Simulation summary

When Sr2Ag2ZrS5 (C2/m) is calculated with an optimally tuned hybrid (PBE-based, with a spin-orbit correction), the calculated direct–fundamental bandgap difference (optimally tuned hybrid functional) is 0.31 eV. When an interstitial bromine atom in MgHgSeS (R3m) is calculated with the study of a defect (r2SCAN+rVV10, against HSE06's band edges), the ΔHf of the defect at EF = E_VBM + Eg/2 in its most favorable growth limit is 1.98 eV and the formation energy of the interstitial with the Fermi level at midgap, referenced to the pure element is 0.90 eV. We ran HSE06, as a correction to r2SCAN+rVV10 on the (010) surface of orthorhombic BeSiN2 (Pna21) (atoms: as cut) and found that its HSE06 depth of the valence band maximum below the vacuum level is 6.89 eV and its HSE06 electron affinity is 0.40 eV. When SmCu4P2 (P42/mnm) is calculated with DFT-r2SCAN, the modulus of rigidity (G) is 57 GPa and the E-modulus is 148 GPa. When Y5Sb4S (I4/m) is calculated with DFT-r2SCAN (remark: 100% if the elements aren't told apart), the dominant facet family's share of the equilibrium crystal shape (ECS) area is 66 %. We ran DFT-r2SCAN on Cu2ZnSnS4 (Pmn21) and found that its formation energy per atom is -0.57 eV atom⁻¹. When Cu2ZnSnS4 (I-4) is measured, the formation enthalpy is -467.6 kJ/mol, or -0.6058 eV/atom. We ran HSE06 with spin-orbit coupling where it matters, averaged at 300 K, over all directions on AgCuCdSiTe4 (I-4) and found that its direction-averaged hole mass from HSE06 is 0.46 m₀. We ran DFT-r2SCAN on the (111) face of Y2MgTe4 (Fd-3m) and found that its E_surf is 0.53 J m-2.